Calculated properties

HSE06 hybrid DFT predicts that HgIn2Se2 (space group P-6m2) has a theoretical smallest valence-to-conduction band separation at the same k-point of 1.28 eV.

HSE06 hybrid DFT gives ordered MgSe0.75S0.25 (space group R3m) a theoretical smallest valence-to-conduction band separation at the same k-point of 3.69 eV.

HSE06 hybrid DFT predicts that Hf2NiS4 (space group Cm) has a theoretical smallest valence-to-conduction band separation at the same k-point of 0.85 eV.

HSE06 hybrid DFT predicts that SeTe4Zr (space group Cmcm) has a theoretical smallest valence-to-conduction band separation at the same k-point of 0.18 eV.

r2SCAN meta-GGA gives SrWO4 (space group P6222) a theoretical smallest valence-to-conduction band separation at the same k-point of 5.29 eV.

HSE06 hybrid DFT predicts that Li10O15Si3Ti2 (space group Cmc21) has a theoretical smallest valence-to-conduction band separation at the same k-point of 5.63 eV.

HSE06 hybrid DFT predicts that Mg2Si (space group Fm-3m) has a theoretical smallest valence-to-conduction band separation at the same k-point of 2.54 eV, a theoretical density of 2.00 g/cm³ and an energy relative to the most stable decomposition products of -67 meV atom⁻¹. Experiment gives it a smallest direct gap of 2.1 eV (fluorite, Γ15 to Γ1 transition, from optical spectra) and a density of 1.94 g/cm³ (cubic, 298 K).

HSE06 hybrid DFT predicts that MoO3 (space group P63/m) has a theoretical smallest valence-to-conduction band separation at the same k-point of 4.42 eV. Measurements on MoO3 (orthorhombic alpha-MoO3, Pnma) find a smallest direct gap of 3.2 eV (nanostructure, diffuse reflectance spectroscopy).

r2SCAN meta-GGA gives Rh2S3 (space group R-3c) a theoretical smallest valence-to-conduction band separation at the same k-point of 0.83 eV. In the lab, Rh2S3 (Pbcn) shows a band gap of 0.8 eV (300 K, thermal activation).

HSE06 hybrid DFT predicts that half-Heusler VRuSb (space group F-43m) has a theoretical smallest valence-to-conduction band separation at the same k-point of 1.74 eV.

HSE06 hybrid DFT predicts that PtSO4 (space group P42/m) has a theoretical smallest valence-to-conduction band separation at the same k-point of 4.39 eV.

r2SCAN meta-GGA gives LiSrWN3 (space group Pna21) a theoretical smallest valence-to-conduction band separation at the same k-point of 3.20 eV.